Calculated properties

GaAl3N4 (P-4m2), +2% biaxial strain in the (100) plane by GW (G0W0 from r2SCAN) → calculated smallest direct gap 4.684 eV; vs experimental value: Al0.75Ga0.25N (alloy, wurtzite, P63mc): band gap 5.25 eV (film, 300 K, deep-UV photoluminescence)
RbK3Na4S4 (rubidium potassium sodium sulfide) (I4mm), +5.4% [100]/[001] shear strain by r²SCAN → calculated smallest direct gap 3.092 eV
Cd5ZnSSe5 (R3), (0001) biaxial strain, ε = -0.5% by GGA-PBEsol → calculated smallest direct gap 0.709 eV
2H-YCuO2 (P63/mmc), -0.8% uniaxial strain along [0001] by DD-RSH-CAM → calculated smallest direct gap 5.135 eV